monoclinic PdAs2S6 (C2/m, monoclinic), at the lattice parameters of PdSb2S6
functional: rev-vdW-DF2
density of states within about 0.2 eV of the Fermi energy: 0.393 states/eV per atom

MgAl3B8 (Fmmm)
functional: DFT-LDA
remark: doubtful: it includes the strain energy of another functional's geometry
E_f: -0.1 eV/atom

ScInN2 (P4/mmm)
functional: r²SCAN
lowest optical phonon frequency at Γ (imaginary shown as negative): 163.3 cm^-1

tetragonal FeF2 (P42/mnm, tetragonal), +1% strain applied along the [110] axis
functional: GGA-PBEsol
remark: not the ground state
net magnetization: 1.3 μB/atom
experiment: FeF2 (amorphous): saturation moment per atom = 1.3 μB (film, approximate; saturated at high field, below 21 K, magnetization)

hexagonal Cd2SSe (P63mc, hexagonal)
functional: Stillinger-Weber (force field)
remark: without LO-TO splitting
highest-frequency Γ mode without LO–TO splitting: 363 cm^-1

Sn2S3Se (P3m1), at 0.5 GPa
functional: HSE06@PBE
calculated bandgap energy: 1.2 eV

Sc2PbSnO6 (R-3)
functional: GGA-PBE
G_Hill: 56.50 GPa
Hill Young's modulus EH: 146.9 GPa
stiffness matrix element C11: 227.0 GPa
stiffness matrix element C12: 100.8 GPa
stiffness matrix element C13: 62.82 GPa

tetragonal SnS2 (P42/mnm, tetragonal)
functional: DFT-LDA
E_f: -0.3 eV/atom
experiment: SnS2 (CdI2 type, P-3m1): formation enthalpy = -148 kJ/mol

cubic MgNaF3 (Pm-3m, cubic)
functional: GW (G₀W₀@PBE)
calculated lowest direct band-gap energy E_dir: 10.81 eV

rhombohedral V3Zr2N5 (R-3m, rhombohedral)
functional: GGA-PBE
spin polarization around the Fermi energy: 5.23 %
maximum local spin moment: 0.531 μ_B

cubic CdF2
functional: r²SCAN
electron effective mass m*: 0.39 m0
experiment: electron mass = 0.4 m_e

rhombohedral CdK4P2 (R-3m, rhombohedral)
functional: GGA-PBEsol
lowest optical phonon frequency at Γ (imaginary shown as negative): 52.14 cm^-1

rhombohedral In4Br7 (R-3m, rhombohedral)
functional: PET-MAD-S 1.6 (machine-learned potential)
E_f: -1.0 eV/atom

orthorhombic TiAlHf2C4 (Pmmm, orthorhombic), +1% strain applied along the [100] axis
functional: GGA-PBE
calculated bandgap energy: 0.0 eV

trigonal GaAlP2 (P3m1, trigonal)
functional: r²SCAN+rVV10
E_f: -0.6 eV/atom

tetragonal GaAuNi2Sr (P4/nmm, tetragonal)
functional: GGA-PBE
net magnetization: 0.0 μB/atom

rhombohedral Nb2LiNaO6 (R3, rhombohedral), [0001], [11-20] shear strain component = +1.5%
functional: GGA-PBEsol
electron effective mass m*: 1.16 m0

tetragonal VBa6SiO10 (I-42m, tetragonal)
functional: MACE-MPA-0 (machine-learned potential)
lowest optical phonon frequency at Γ (imaginary shown as negative): -59.68 cm^-1

orthorhombic NbTa6C7 (Immm, orthorhombic), biaxial ε∥ = +1%, (010) plane
functional: GGA-PBEsol
density of states within about 0.4 eV of the Fermi energy: 0.325 states/eV per atom
total energy per atom referenced to zero strain: 5.905 meV/atom
mean biaxial stress (tension positive): 8.328 GPa

CdSn5O6, sheet
functional: PBE0@PBE
calculated bandgap energy: 3.1 eV

cubic SiSn (Pm-3m, cubic)
functional: optB88-vdW
V/N: 23 Å³ per atom

monoclinic VMn2RbO7 (P2/c, monoclinic)
functional: PBE+U
cell parameter a: 7.915 Å
lattice constant b: 5.056 Å
c lattice constant: 7.102 Å
interaxial angle β in the conventional cell: 102.6 °

cubic YP (Fm-3m, cubic)
functional: GGA-PBEsol
E_f: -1.7 eV/atom
experiment: formation enthalpy = -73.7 kcal/mol, or -1.6 eV/atom (NaCl type)

ilmenite FeTiO3 (R-3, rhombohedral), [1-100], [0001] shear strain component = +4.5%
functional: GGA-PBE
net magnetization: 0.8 μB/atom

WTaS4, free-standing 2D crystal, +2.25% in-plane uniaxial strain perpendicular to the shortest lattice vector
functional: GGA-PBEsol
electron work function: 5.9 eV

tetragonal RhBaSrO4 (I4mm, tetragonal), +2.4% (001) biaxial strain, out-of-plane dimension fixed
functional: GGA-PBE
remark: doubtful
density of states within about 0.2 eV of the Fermi energy: 0.605 states/eV per atom
spin polarization around the Fermi energy: -47.41 %
maximum local spin moment: 0.593 μ_B

W2Se3S, free-standing 2D crystal, biaxially strained in plane by +0.5%
functional: GGA-PBE
remark: doubtful
VBM depth below vacuum: 5.4 eV

tetragonal SnZnCu2Se4 (I-42m, tetragonal), +4.5% (001) biaxial strain, out-of-plane dimension fixed
functional: GGA-PBE
total energy per atom referenced to zero strain: 32.02 meV/atom

tetragonal Ag8O3S (P-42m, tetragonal)
functional: GGA-PBE
remark: doubtful: the gap is so narrow that the bands may be inverted
reciprocal of the direction-averaged inverse hole effective mass: 0.461 m0

MnGeO3 ilmenite
functional: PBE+U
V/N: 11 Å³ per atom
experiment: MnGeO3 (Pbca): volume = 12.20 Å³/atom (diffraction)

cubic PbCa3 (Pm-3m, cubic), +0.8% strain applied along the [001] axis
functional: GGA-PBE
calculated bandgap energy: 0.0 eV

trigonal SiC (P3m1, trigonal)
functional: GGA-PBEsol
ρ_calc: 3.222 g/cm³
mean nearest-neighbour (NN) spacing: 1.885 Å
cell parameter a: 3.078 Å
c lattice constant: 12.59 Å
closest interatomic contact involving silicon: 1.884 Å
experiment: SiC (6H, P63mc): density = 3.22 g/cm³ (ceramic, 298 K, hot-pressed SiC-N grade, minor sintering additives, about 0.6 wt% O)